At the GGA-PBE level, a (11-20)-oriented surface of Al$_{2}$ScYN$_{4}$ (R-3m) (film thickness 7.8 Å) shows a computed smallest direct gap of 1.006 eV.
At the r²SCAN level, a (1 0 0)-oriented surface of TiZrO$_{4}$ (Pmn2$_{1}$) (film thickness 3.9 Å) shows a computed smallest direct gap of 4.730 eV. In experiments on bulk TiZrO4 (alloy, Pbcn), the band gap is 3.65 eV (diffuse reflectance at room temperature).